According to rev-vdW-DF2, the (201) surface of RhSi (Pnma, No. 62) (outer planes as cut: Si/Si/Rh/RhSi at depths of 0.0/0.4/0.7/1.0 Å, axes: 5.6 × 3.1 × 6.4 Å) (remark: not checked against measurements) has a vacuum work function of 5.0 eV. At the RPBE level, Cu(111) with Zr in a quarter of its top layer (remark: the added element's arrangement is assumed) shows a vacuum work function of 3.4 eV. At the LDA on rescaled PBEsol geometries level, the (111) surface of Rh (Fm-3m, No. 225) (unreconstructed surface) (remark: not checked against measurements) shows a vacuum work function of 5.5 eV. Experimentally, the (111) surface of Rh (Fm-3m) has a work function of 5.46 eV (single crystal, (111) face, recommended value from a review of measurements). At the DFT (PBEsol) level, Mo(110) covered by one pseudomorphic Pd monolayer (remark: the added element's arrangement is assumed) shows a vacuum work function of 4.6 eV. At the DFT (r2SCAN) level, the (011) surface of TiSi<sub>2</sub> (Fddd, No. 70) (C54 structure, axes b < a < c, 16.7 Å slab, relaxed in the 1×1 cell, cut between atomic planes 2.08 Å apart, with Ti and Si outermost on both sides) (remark: r2SCAN probably overstates the clean faces' magnetism) shows a vacuum work function of 4.2 eV. In the lab, TiSi2 (Fddd) shows a work function of 4 eV (approximate mid-value of reported values). At the DFT (PBEsol) level, the (112) surface of Al (Fm-3m) (unreconstructed, vicinal to (111)) (remark: not checked against measurements) shows a vacuum work function of 4.2 eV. Experimentally, Al (Fm-3m) has a work function of 4.26 eV. At the optB88-vdW//rev-vdW-DF2 level, the (100) surface of IrSi (Pnma) (outer planes as cut: Si/Si/Ir2/Si at depths of 0.0/0.7/1.8/2.8 Å, axes: 5.6 × 3.3 × 6.3 Å) (remark: not checked against measurements) shows a vacuum work function of 5.0 eV. In the lab, IrSi (Pnma) shows a work function of 5.08 eV (photoemission in UHV). At the RPBE on rescaled PBEsol geometries level, the (320) surface of Ta (Im-3m) (unreconstructed, vicinal to (110)) (remark: not checked against measurements) shows a vacuum work function of 4.2 eV. As measured, Ta (bcc, Im-3m) has a work function of 4.19 eV. According to RPBE//rev-vdW-DF2, the (10-12) surface of Ni<sub>2</sub>Al<sub>3</sub> (P-3m1, No. 164) (outer planes as cut: AlNi/AlNi/Al/AlNi at depths of 0.0/0.5/1.3/2.0 Å, axes: 4.0 × 4.0 × 4.9 Å) (remark: not checked against measurements) has a vacuum work function of 4.5 eV. According to r2SCAN+rVV10 on rescaled PBEsol geometries, the (2 1 -3) surface plane of WSi<sub>2</sub> (C11b structure, unreconstructed, vicinal to (110)) (remark: not checked against measurements) has a vacuum work function of 4.3 eV. At the RPBE//rev-vdW-DF2 level, the (100) surface of CuAl<sub>2</sub> (I4/mcm, No. 140) (outer planes as cut: Cu2/Al2/Al2/Cu2 at depths of 0.0/1.0/2.1/3.0 Å, axes: 6.0 × 6.0 × 4.9 Å) (remark: not checked against measurements) shows a vacuum work function of 4.2 eV. At the DFT (PBEsol) level, the (10-10) surface of Co (P6<sub>3</sub>/mmc, No. 194) (slab t = 17.0 Å, (1×1) relaxed, layer spacing at cut d = 1.42 Å) shows a vacuum work function of 4.8 eV. Experimentally, Co (phase not stated) has a work function of 5 eV (typical literature value). At the r2SCAN+rVV10//rev-vdW-DF2 level, the (10-12) surface of TaSi<sub>2</sub> (P6<sub>4</sub>22, No. 181) (outer planes as cut: Si/Si2/Si/TaSi at depths of 0.0/0.5/0.9/1.3 Å) (remark: not checked against measurements) shows a vacuum work function of 5.1 eV. In the lab, TaSi2 (P6222) shows a work function of 4.71 eV (298 K). According to RPBE on rescaled PBEsol geometries, the (110) surface of MoSi<sub>2</sub> (C11b structure, unreconstructed) (remark: not checked against measurements) has a vacuum work function of 4.0 eV. At the r2SCAN+rVV10//rev-vdW-DF2 level, the (201) surface of PtSi (Pnma, No. 62) (outer planes as cut: Pt/Si/Pt/Si at depths of 0.0/0.1/0.3/0.6 Å, axes: 5.7 × 3.6 × 6.0 Å) (remark: not checked against measurements) shows a vacuum work function of 5.2 eV. Experiment gives PtSi (Pnma) a work function of 5.4 eV (approximate mid-value of reported values). At the RPBE level, Ru(0001) surface alloy with 25 at.% Al in the outermost layer (remark: the added element's arrangement is assumed) shows a vacuum work function of 4.7 eV. At the r2SCAN+rVV10//rev-vdW-DF2 level, the (101) surface of HfSi (Pnma, No. 62) (outer planes as cut: Hf/Si/Si/Si at depths of 0.0/0.1/0.4/1.2 Å, axes: 6.9 × 3.8 × 5.2 Å) (remark: not checked against measurements) shows a vacuum work function of 4.2 eV. According to RPBE//rev-vdW-DF2, the (100) surface of CuAl (C2/m, No. 12) (outer planes as cut: Cu/Al/Al/Cu at depths of 0.0/0.1/0.5/1.3 Å, axes: 12.1 × 4.1 × 6.9 Å) (remark: not checked against measurements) has a vacuum work function of 3.9 eV. At the rev-vdW-DF2 level, the (311) surface of PtAl<sub>2</sub> (Fm-3m, No. 225) (outer planes as cut: Al/Pt/Al/Al at depths of 0.0/0.4/0.9/1.8 Å) (remark: not checked against measurements; the surface reconstructs far from this termination) shows a vacuum work function of 4.5 eV. At the optB88-vdW//rev-vdW-DF2 level, the (101) surface of NiSi (Pnma, No. 62) (outer planes as cut: Ni/Ni/Ni/Ni at depths of 0.0/0.1/1.4/1.5 Å, axes: 5.2 × 3.4 × 5.6 Å) (remark: not checked against measurements) shows a vacuum work function of 4.3 eV. In experiments on NiSi (Pnma), the work function is 4.82 eV. At the DFT (PBEsol) level, the (401) surface of RuAl (Pm-3m, No. 221) (unreconstructed, vicinal to Al-ended (100), second lowest-energy edge termination in PBEsol at midway chemical potentials, whose least coordinated atom is Al with 8 neighbours, with 0.5 fewer Al atoms per period than the crystal and its terraces would have) (remark: not checked against measurements) shows a vacuum work function of 3.9 eV. At the r2SCAN+rVV10//rev-vdW-DF2 level, the (011) surface of ZrSi<sub>2</sub> (Cmcm, No. 63) (outer planes as cut: Si/Si/Zr/Si2 at depths of 0.0/0.4/0.6/1.1 Å, axes: 3.7 × 14.8 × 3.7 Å) (remark: not checked against measurements; the surface reconstructs far from this termination) shows a vacuum work function of 4.4 eV. Experimentally, ZrSi2 (Cmcm) has a work function of 3.95 eV. At the DFT (PBEsol) level, Ir(111) surface alloy with 25 at.% Bi in the outermost layer (remark: the added element's arrangement is assumed) shows a vacuum work function of 4.2 eV. According to rev-vdW-DF2, the (10-11) surface of WAl<sub>5</sub> (P6<sub>3</sub>22, No. 182) (outer planes as cut: Al/W/Al/Al at depths of 0.0/0.3/0.6/1.0 Å) (remark: not checked against measurements) has a vacuum work function of 4.2 eV.